orthorhombic AuRbS2 (Cmcm, No. 63) by DFT (PBEsol) → elastic Debye temperature θ_D 134.4 K
triclinic Au7Ga4Y3 (P-1, No. 2), Hg at the Ga position (5-fold site), substitution level 1/8 by hybrid DFT (HSE06) → D(E) averaged from about 0.4 eV below to about 0.4 eV above E_F 0.393 states/eV per atom
monoclinic AlBa3Ga2Ir3Sr3 (Cm, No. 8) by PET-OMat-S (machine-learned potential) → bulk modulus B_0 17 GPa
tetragonal Nb2Ru3Ti(110) surface (P4/mmm, No. 123), film thickness 6.4 Å by hybrid DFT (HSE06) → theoretical band-gap energy 0.0 eV
trigonal As3Ca3Mg6PSb2 (P31m, No. 157) by DFT-LDA (remark: doubtful: it includes the strain energy of another functional's geometry) → E_f -0.9 eV/atom
Te4O9 (R-3), Nb substituting for Te (6-fold site), 1 in 8 by DFT (r2SCAN) (remark: doubtful) → net spin magnetisation per cell 0.407 Bohr magnetons, maximum site-projected spin moment 0.027 Bohr magnetons
SbBO3 (P-1), sheet, 2 layers by DFT-LDA → direction-averaged hole mass m_h (harmonic mean) 1.014 m_e
epsilon-indium monoselenide, two-dimensional (2D) nanosheet, 3L by r2SCAN+D3(BJ) → mean distance to the closest neighbouring atom 2.644 angstrom, thickness t measured between outermost atomic centres 22.21 angstrom, mean interlayer spacing ⟨d⟩ 8.444 angstrom
cubic Mg4O3Se (Pm-3m, No. 221) by LAK → onset energy of strong light absorption (abs. coeff. 10/μm) 5.340 eV, optical reflectivity at a wavelength of 589 nm 10.44 %, real part of the complex refractive index at 589 nm 1.955, k (589 nm) 0.000, real part of the complex refractive index at 193 nm 2.752, k (193 nm) 0.492
SrGa2B2O7 (Cmcm), neutral Ga vacancy, 48-atom cell, from the pure elements by SevenNet-l3i5 (machine-learned potential) → formation enthalpy 9.7 eV
monoclinic CoNi2Pt3 (C2/m, No. 12) by hybrid DFT (HSE06) → magnetic moment per atom 0.9 μB/atom
monoclinic Ni2TaTe3 (P21/m, No. 11), two-dimensional (2D) nanosheet, 2L by DFT-LDA (remark: doubtful) → workfunction 4.7 eV
HfTi2S3Se3 (Cm) by BEEF-vdW → E_f -1.3 eV/atom
LiNbTe2 (P63/mmc), neutral Nb-on-Te antisite, 32-atom cell by DFT (PBEsol) → average outward displacement of the defect's nearest neighbors 0.053 angstrom, maximum atomic displacement in the host lattice 0.184 angstrom
Ga7N3As4 (R3), neutral Ga vacancy (site 3 of 3), 42-atom cell by r2SCAN+D3(BJ)-ATM → theoretical max. energy gap near E_F 0.525 eV, theoretical E_gap (HOMO-LUMO) 0.000 eV
NbMo3S2Se6 (P-6m2) by GAM → D(E) averaged from about 0.4 eV below to about 0.4 eV above E_F 0.210 states/eV per atom
tetragonal B2CPt2Th(100) surface (I4/mmm, No. 139), film thickness 7.6 Å by r2SCAN+SOC → workfunction 4.4 eV
tetragonal Ag2GaInTe4 (I-42m, No. 121), neutral Te vacancy, supercell size: 32 atoms by hybrid DFT (HSE06) → theoretical max. energy gap near E_F 0.807 eV, theoretical E_gap (HOMO-LUMO) 0.807 eV [lab value: AgGa0.5In0.5Te2 (alloy, I-42d): band gap = 1.16 eV (film, 295 K, optical absorption edge)]
monoclinic Mg3O6W(010) surface (P21/c, No. 14), film thickness 10.6 Å by DFT (r2SCAN) → theoretical band-gap energy 3.2 eV
tetragonal strontium orthostannate (P42/ncm, No. 138), Ag at the Sr position, substitution level 1/8 by r2SCAN+D3(BJ)-ATM → substitution energy E_sub 7.4 eV
rhombohedral BaGa2Ir (R-3m, No. 166) by PET-OMat-S (machine-learned potential) → E_f -0.5 eV/atom
hexagonal SeZr2(11-20) surface (P63/mmc, No. 194), film thickness 6.9 Å by BEEF-vdW → workfunction 3.8 eV
orthorhombic GaMgScSe4 (P222, No. 16) by DFT (r2SCAN) → volume per atom 27 Å^3/atom
tetragonal Hf2Ni (I4/mcm, No. 140), Cu at the Ni position, dopant: Cu, 12.5% by WC → D(E) averaged from about 0.4 eV below to about 0.4 eV above E_F 1.137 states/eV per atom
tetragonal Cu4Pt (I4/m, No. 87) by DFT (r2SCAN) → lattice parameter a 5.771 angstrom, unit cell dimension c 3.701 angstrom, ρ 12.10 g cm⁻³, mean distance to the closest neighbouring atom 2.538 angstrom, shortest interatomic contact 2.525 angstrom
hexagonal CrTi (P63/mmc, No. 194) by DFT (r2SCAN) → lattice parameter a 4.861 angstrom, unit cell dimension c 8.276 angstrom
hexagonal Lu5Si3 (P63/mcm, No. 193), neutral Lu vacancy (8-fold site), Lu-rich limit, 32-atom supercell by DFT (r2SCAN) → formation enthalpy 2.3 eV
CaMnIrO4 (P2/m) by hybrid DFT (HSE06) (remark: doubtful: it includes the strain energy of another functional's geometry) → E_f -1.8 eV/atom
monoclinic potassium cyanamide(100) surface (C2/m, No. 12), film thickness 10.9 Å by hybrid DFT (HSE06) → mean distance to the closest neighbouring atom 1.847 angstrom, film thickness measured between the outermost atomic centers 10.21 angstrom, shortest interatomic contact 1.228 angstrom
CuMoO4 (Cmcm), (110) surface, 9.6 Å film by PBEsol+DMFT → max. long-lived d moment (PM state) 0.393 Bohr magnetons, largest instantaneous d-electron local moment 1.599 Bohr magnetons
rhombohedral Al3CoTa2 (R-3m, No. 166), neutral Co vacancy, supercell size: 24 atoms by DFT (r2SCAN) → average outward displacement of the defect's nearest neighbors -0.059 angstrom, maximum atomic displacement in the host lattice 0.085 angstrom
monoclinic Ba2O5Y2(010) surface (C2/m, No. 12), film thickness 8.5 Å by r2SCAN+SOC → γ_surf 0.8 J m-2